DFT results

* cubic perovskite BaZrO3: SCAN ΔEf -3.63 eV atom⁻¹ [experiment: formation enthalpy = -1780 kJ/mol (298 K, Barin's thermochemical tables)]
* cubic Na2S: revTPSS ΔEf -1.13 eV atom⁻¹ [experiment: formation enthalpy = -372 kJ/mol (cubic, 298 K)]
* C1 Mo2 (Pbcn): r2SCAN+D4 ΔEf -0.15 eV atom⁻¹ [experiment: formation enthalpy = -52.3 kJ/mol (orthorhombic, 298 K)]
* 1T-HfTe2: MS2 ΔEf -0.83 eV atom⁻¹
* alpha-MnMoO4 (C2/m): r2SCAN+U ΔEf -2.05 eV atom⁻¹ [experiment: formation enthalpy = -1190 kJ/mol (298 K, thermochemical tables)]
* α-NaVO3, on the r2SCAN structure: RPA ΔEf -2.37 eV atom⁻¹ [experiment: formation enthalpy = -1148 kJ/mol (298 K, Barin's thermochemical tables)]
* orthorhombic GdFeO3: DFT (PBEsol) ΔEf -2.45 eV atom⁻¹ [experiment: formation enthalpy = -1370 kJ/mol (compiled experimental thermochemistry)]
* BaY2CuO5 (Pnma): B3LYP ΔEf -2.98 eV atom⁻¹ [experiment: formation enthalpy = -2656 kJ/mol, or -3.059 eV/atom (orthorhombic Pnma, 298 K, dissolution calorimetry)]
* langasite-type Ca3Ga3TaSi2O14: r2SCAN+rVV10 ΔEf -2.96 eV atom⁻¹
* As1 K3 S11 Ta2 (Cc): r2SCAN+rVV10, corrected for spin-orbit coupling ΔEf -0.98 eV atom⁻¹
* Ru3 Sn7 (Im-3m): DFT (PBEsol) ΔEf -0.23 eV atom⁻¹
* paramelaconite (Cu4O3): vdW-DF-cx ΔEf -0.53 eV atom⁻¹
* Al14 Ca12 O33 (I-4): revTPSS ΔEf -3.06 eV atom⁻¹ [experiment: Al14 Ca12 O33 (I-43d): formation enthalpy = -4617 kcal/mol (298 K)]
* Ba1 O5 Tm2 Zn1 (Pnma): BLYP ΔEf -3.00 eV atom⁻¹
* La3Te4 (I-43d): BLYP ΔEf -1.60 eV atom⁻¹
* B9 Ba1 Li1 O15 (R-3c): r2SCAN0 ΔEf -2.76 eV atom⁻¹
* Cl3 Y1 (C2/m): B3LYP (remark: it relaxed far from the starting structure) ΔEf -2.61 eV atom⁻¹ [experiment: formation enthalpy = -1000 kJ/mol (single crystal, 298 K)]
* rock-salt InTe: HSE06 hybrid DFT ΔEf -0.34 eV atom⁻¹ [experiment: InTe (I4/mcm): formation enthalpy = -17.2 kcal/mol (298 K)]
* Er1 Si1 (Cmcm): MACE-MPA-0 (a learned potential that was trained on PBE), at its own relaxed structure and not DFT's ΔEf -0.83 eV atom⁻¹
* L12 Mn3Ir: PBE0 ΔEf -0.35 eV atom⁻¹
* tetragonal KHF2: revTPSS ΔEf -2.16 eV atom⁻¹ [experiment: formation enthalpy = -927.8 kJ/mol (298.15 K, evaluated thermochemical table)]
* Cl1 Li1 O4 (Pnma): r2SCAN+rVV10 ΔEf -0.71 eV atom⁻¹ [experiment: formation enthalpy = -91 kcal/mol (298 K)]
* perovskite BaZrS3 (Pnma): optB88-vdW ΔEf -2.03 eV atom⁻¹
* Cs2ZnGe3Te8 (P212121): r2SCAN0 ΔEf -0.56 eV atom⁻¹
* olivine LiNiPO4: r2SCAN meta-GGA ΔEf -2.17 eV atom⁻¹
* alpha-TiPt: SCAN ΔEf -1.20 eV atom⁻¹
* bismuthinite (Bi2S3): BLYP (remark: it relaxed far from the starting structure) ΔEf -0.33 eV atom⁻¹ [experiment: formation enthalpy = -143 kJ/mol (298 K)]
* Al2 Mg3 O12 Si3 (Ia-3d): r2SCAN meta-GGA ΔEf -3.11 eV atom⁻¹ [experiment: formation enthalpy = -6285 kJ/mol, or -3.257 eV/atom (pyrope, 298.15 K)]
* AgAuTe4 (P2/c): revPBE+D3 ΔEf -0.04 eV atom⁻¹
* calcite-type CdCO3: MS2 ΔEf -1.34 eV atom⁻¹ [experiment: formation enthalpy = -1.556 eV/atom (otavite, 298 K)]
* orthorhombic CsPbBr3: revPBE ΔEf -1.32 eV atom⁻¹
* hexagonal LuMnO3 (P63cm): optB86b-vdW ΔEf -2.83 eV atom⁻¹